Computed values

Experimentally, unstrained CaAuSb (P63/mmc) has a volume of 23.85 Å³/atom (diffraction). With PET-OMat-S (machine-learned potential), we obtain for hexagonal CaAuSb (space group P6_3mc) (+0.8% biaxial strain in the (10-10) plane) an atomic volume of 26 Å³/atom. With r²SCAN0, we obtain for monoclinic ZrSn2S4Se2 (space group C2/m) (+3% biaxial strain in the (001) plane, other dimensions held) a computed band gap E_g of 2.0 eV.